{"formula": "MgIrAgIn", "sg": "P-42m", "xc": "r2SCAN", "lattice parameter a [angstrom]": 6.242, "lattice parameter c [angstrom]": 7.007, "crystal density [g/cm^3]": 10.69, "average nearest-neighbor distance ⟨dNN⟩ [angstrom]": 2.785}
{"formula": "Cu3Sr2O5", "sg": "Cmmm, no. 65", "case": "+2% equibiaxial strain in (010)", "experiment": "Cu3Sr2O5 (Cmmm): a = 3.929 Å (290 K, powder X-ray diffraction, on the paper's own axes)", "xc": "r2SCAN", "lattice parameter a [angstrom]": 3.994, "unit-cell parameter b [angstrom]": 19.07, "lattice parameter c [angstrom]": 3.543, "crystal density [g/cm^3]": 5.488, "average nearest-neighbor distance ⟨dNN⟩ [angstrom]": 2.040, "shortest Sr nearest-neighbour distance [angstrom]": 2.618}
{"formula": "ZnCu2GeTe3Se", "sg": "Cm, no. 8", "case": "ordering with P1 symmetry, 50% of pairs unlike", "xc": "r2SCAN", "lattice parameter a [angstrom]": 8.397, "unit-cell parameter b [angstrom]": 8.357, "lattice parameter c [angstrom]": 7.226, "crystal density [g/cm^3]": 5.849, "average nearest-neighbor distance ⟨dNN⟩ [angstrom]": 2.480}
{"formula": "Ag2P2O7", "sg": "C2/m, no. 12", "xc": "r2SCAN", "lattice parameter a [angstrom]": 7.190, "unit-cell parameter b [angstrom]": 8.956, "lattice parameter c [angstrom]": 4.539, "crystal density [g/cm^3]": 4.663, "average nearest-neighbor distance ⟨dNN⟩ [angstrom]": 1.636, "cell angle beta (conventional cell) [°]": 108.3}
{"formula": "ZnCdSe2", "sg": "P3m1, no. 156", "xc": "r2SCAN", "lattice parameter a [angstrom]": 4.155, "lattice parameter c [angstrom]": 27.56, "crystal density [g/cm^3]": 5.411, "average nearest-neighbor distance ⟨dNN⟩ [angstrom]": 2.514}
{"formula": "La2Ni2In", "sg": "P4/mbm", "experiment": "a = 7.645, c = 3.891 Å (tetragonal Mo2FeB2 type, single crystal, powder XRD)", "xc": "r2SCAN", "lattice parameter a [angstrom]": 7.627, "lattice parameter c [angstrom]": 3.868, "crystal density [g/cm^3]": 7.528, "average nearest-neighbor distance ⟨dNN⟩ [angstrom]": 2.799, "shortest La nearest-neighbour distance [angstrom]": 2.937, "maximum first-shell bond length around lanthanum [angstrom]": 3.003}
{"formula": "NiCo2Ti3", "sg": "C2/c, no. 15", "xc": "r2SCAN", "lattice parameter a [angstrom]": 4.942, "unit-cell parameter b [angstrom]": 13.56, "lattice parameter c [angstrom]": 4.949, "crystal density [g/cm^3]": 6.697, "average nearest-neighbor distance ⟨dNN⟩ [angstrom]": 2.446, "cell angle beta (conventional cell) [°]": 106.7}
{"formula": "C38H22", "sg": "P2_1/c, no. 14", "experiment": "a = 11.787, b = 5.957, c = 18.334 Å (single crystal, 173 K, single-crystal X-ray diffraction, on the paper's own axes)", "xc": "r²SCAN+D3(BJ)", "lattice parameter a [angstrom]": 11.62, "unit-cell parameter b [angstrom]": 5.857, "lattice parameter c [angstrom]": 18.14, "crystal density [g/cm^3]": 1.299, "average nearest-neighbor distance ⟨dNN⟩ [angstrom]": 1.156, "cell angle beta (conventional cell) [°]": 97.64}
{"formula": "SnTiHfS6", "sg": "P3m1, no. 156", "xc": "r²SCAN+rVV10", "lattice parameter a [angstrom]": 3.575, "lattice parameter c [angstrom]": 17.54, "crystal density [g/cm^3]": 4.597, "average nearest-neighbor distance ⟨dNN⟩ [angstrom]": 2.512}
{"formula": "Cd2Pb2S3Se", "sg": "Pmm2, no. 25", "xc": "HSE06", "lattice parameter a [angstrom]": 4.360, "unit-cell parameter b [angstrom]": 8.943, "lattice parameter c [angstrom]": 6.422, "crystal density [g/cm^3]": 5.400, "average nearest-neighbor distance ⟨dNN⟩ [angstrom]": 2.659}
{"formula": "Ni3Pt2Co2", "sg": "R-3m, no. 166", "case": "-1.2% [1-100] uniaxial strain", "xc": "PBEsol", "lattice parameter a [angstrom]": 2.581, "lattice parameter c [angstrom]": 43.36, "crystal density [g/cm^3]": 13.51, "average nearest-neighbor distance ⟨dNN⟩ [angstrom]": 2.480, "shortest Pt nearest-neighbour distance [angstrom]": 2.581, "maximum first-shell bond length around platinum [angstrom]": 2.641}
{"formula": "Sn2ZnCa2", "sg": "C2/m, no. 12", "xc": "r2SCAN", "lattice parameter a [angstrom]": 11.25, "unit-cell parameter b [angstrom]": 4.779, "lattice parameter c [angstrom]": 11.16, "crystal density [g/cm^3]": 4.809, "average nearest-neighbor distance ⟨dNN⟩ [angstrom]": 2.939, "cell angle beta (conventional cell) [°]": 118.2}
{"formula": "TiZr3Te8", "sg": "R-3m, no. 166", "case": "under 1 GPa pressure", "xc": "r²SCAN+D3(BJ)", "lattice parameter a [angstrom]": 7.802, "lattice parameter c [angstrom]": 20.42, "crystal density [g/cm^3]": 6.213, "average nearest-neighbor distance ⟨dNN⟩ [angstrom]": 2.833, "mean distance between the tellurium site and the 3 closest atoms [angstrom]": 2.861}
{"formula": "CaAt2", "sg": "P-3m1", "xc": "HSE06+D3", "lattice parameter a [angstrom]": 4.589, "lattice parameter c [angstrom]": 7.374, "crystal density [g/cm^3]": 5.681, "average nearest-neighbor distance ⟨dNN⟩ [angstrom]": 3.234}
{"formula": "Bi3SbSe2Te4", "sg": "Pm, no. 6", "case": "-1% equibiaxial strain in (010)", "xc": "HSE06+D3", "lattice parameter a [angstrom]": 7.314, "unit-cell parameter b [angstrom]": 4.279, "lattice parameter c [angstrom]": 10.39, "crystal density [g/cm^3]": 7.442, "average nearest-neighbor distance ⟨dNN⟩ [angstrom]": 2.989, "shortest Se nearest-neighbour distance [angstrom]": 3.013}
{"formula": "CuPt4Ni3", "sg": "P4/mmm, no. 123", "case": "under 10 GPa pressure", "xc": "PBEsol", "lattice parameter a [angstrom]": 2.667, "lattice parameter c [angstrom]": 14.03, "crystal density [g/cm^3]": 16.97, "average nearest-neighbor distance ⟨dNN⟩ [angstrom]": 2.569, "shortest Ni nearest-neighbour distance [angstrom]": 2.560, "maximum first-shell bond length around nickel [angstrom]": 2.667}
{"formula": "IrLa2Ba", "sg": "R-3m, no. 166", "xc": "r2SCAN", "lattice parameter a [angstrom]": 4.292, "lattice parameter c [angstrom]": 31.15, "crystal density [g/cm^3]": 6.089, "average nearest-neighbor distance ⟨dNN⟩ [angstrom]": 3.234, "shortest Ir nearest-neighbour distance [angstrom]": 2.881, "maximum first-shell bond length around iridium [angstrom]": 2.881}
{"formula": "cubic tungsten(VI) oxide", "case": "under 5 GPa pressure", "experiment": "WO3 (Pm-3m) at ambient pressure: a = 3.772 Å (powder); WO3 (monoclinic, P21/c) at ambient pressure: density 7.2 g/cm³", "xc": "HSE06", "lattice parameter a [angstrom]": 3.767, "crystal density [g/cm^3]": 7.200, "average nearest-neighbor distance ⟨dNN⟩ [angstrom]": 1.884, "shortest W nearest-neighbour distance [angstrom]": 1.884, "maximum first-shell bond length around tungsten [angstrom]": 1.884, "ΔV/V [%]": -1.781}
{"formula": "MgHg2Zn3Te6", "sg": "Cm", "xc": "PBEsol", "lattice parameter a [angstrom]": 23.12, "unit-cell parameter b [angstrom]": 4.422, "lattice parameter c [angstrom]": 7.275, "crystal density [g/cm^3]": 6.195, "average nearest-neighbor distance ⟨dNN⟩ [angstrom]": 2.687, "cell angle beta (conventional cell) [°]": 90.18}
{"formula": "SnY4Te4", "sg": "C2/m, no. 12", "xc": "r2SCAN", "lattice parameter a [angstrom]": 14.63, "unit-cell parameter b [angstrom]": 4.380, "lattice parameter c [angstrom]": 10.76, "crystal density [g/cm^3]": 5.477, "average nearest-neighbor distance ⟨dNN⟩ [angstrom]": 3.081, "cell angle beta (conventional cell) [°]": 120.1}
{"formula": "AuAg2Pt3Mg6Ba3", "sg": "Fmm2, no. 42", "case": "+1.5% equibiaxial strain in (010)", "xc": "r2SCAN", "lattice parameter a [angstrom]": 6.377, "unit-cell parameter b [angstrom]": 18.62, "lattice parameter c [angstrom]": 12.48, "crystal density [g/cm^3]": 6.973, "average nearest-neighbor distance ⟨dNN⟩ [angstrom]": 2.868, "shortest Au nearest-neighbour distance [angstrom]": 2.829}
{"formula": "Mg2AsN3", "sg": "Cmc2_1, no. 36", "xc": "HSE06", "lattice parameter a [angstrom]": 9.924, "unit-cell parameter b [angstrom]": 5.738, "lattice parameter c [angstrom]": 5.026, "crystal density [g/cm^3]": 3.841, "average nearest-neighbor distance ⟨dNN⟩ [angstrom]": 1.872, "shortest As nearest-neighbour distance [angstrom]": 1.755}
{"formula": "AlCuNi", "sg": "Imma, no. 74", "xc": "r2SCAN", "lattice parameter a [angstrom]": 4.592, "unit-cell parameter b [angstrom]": 4.830, "lattice parameter c [angstrom]": 6.636, "crystal density [g/cm^3]": 6.734, "average nearest-neighbor distance ⟨dNN⟩ [angstrom]": 2.460, "shortest Ni nearest-neighbour distance [angstrom]": 2.351}
{"formula": "CsK2TlCl4", "sg": "P2/m", "xc": "r2SCAN", "lattice parameter a [angstrom]": 7.917, "unit-cell parameter b [angstrom]": 4.569, "lattice parameter c [angstrom]": 8.043, "crystal density [g/cm^3]": 3.366, "average nearest-neighbor distance ⟨dNN⟩ [angstrom]": 3.186, "cell angle beta (conventional cell) [°]": 109.1}